{"formula": "fct iron platinum", "case": "under biaxial strain of +1.5% in the (001) plane, other dimensions fixed", "xc": "GGA-PBEsol", "magnetization M [μB per atom]": 1.64, "observed": "unstrained FePt (P4/mmm): net moment 1.7 μB/atom"}
{"formula": "FeNi", "sg": "R-3m, No. 166", "xc": "GGA-PBEsol", "magnetization M [μB per atom]": 1.53, "observed": "Fe0.5Ni0.5 (alloy, Fm-3m): saturation moment per atom 1.69 μB (experimental value quoted from Swartzendruber et al.)"}